Computed values

tetragonal ordered Ba0.5Sr0.5TiO3 in P4mm, tetragonal; PBEsol; average volume per atom 12 Å³/atom
monoclinic InGaAlP3 in Cm, monoclinic; r2SCAN; average volume per atom 22 Å³/atom
hexagonal Sc2AlP3 in P-6m2, hexagonal; PET-OMat-S (machine-learned potential); average volume per atom 18 Å³/atom
tetragonal SrPd2As2 in I4/mmm, tetragonal, P = 8 GPa; LDA; average volume per atom 18 Å³/atom
orthorhombic PtNi5 in Pmmm, orthorhombic; PET-OMat-S (machine-learned potential); average volume per atom 12 Å³/atom
tetragonal MgLa6Ga in P4/mmm, tetragonal; PET-OMAD-S (machine-learned potential); average volume per atom 30 Å³/atom
GeHf2N4 in Pm; SevenNet-0 (machine-learned potential); average volume per atom 15 Å³/atom
hexagonal LaKO2 in P6_3/mmc, hexagonal; SevenNet-0 (machine-learned potential); average volume per atom 22 Å³/atom; vs experiment: LaKO2 (R-3m): volume 18.49 Å³/atom (diffraction)
hexagonal-diamond Ge in P63/mmc; PBE; average volume per atom 24 Å³/atom; vs experiment: Ge (Fd-3m): volume 22.64 Å³/atom (298 K, diffraction)
trigonal NbMoN2 in P3m1, trigonal; PET-MAD-S 1.6 (machine-learned potential); average volume per atom 13 Å³/atom
rhombohedral MnTe in R-3m, rhombohedral; MS2; average volume per atom 23 Å³/atom; vs experiment: MnTe (P63/mmc): volume 26.62 Å³/atom (diffraction)
orthorhombic ordered Si0.5Ge0.5 in Pmma, orthorhombic; GFN1-xTB (tight binding); average volume per atom 23 Å³/atom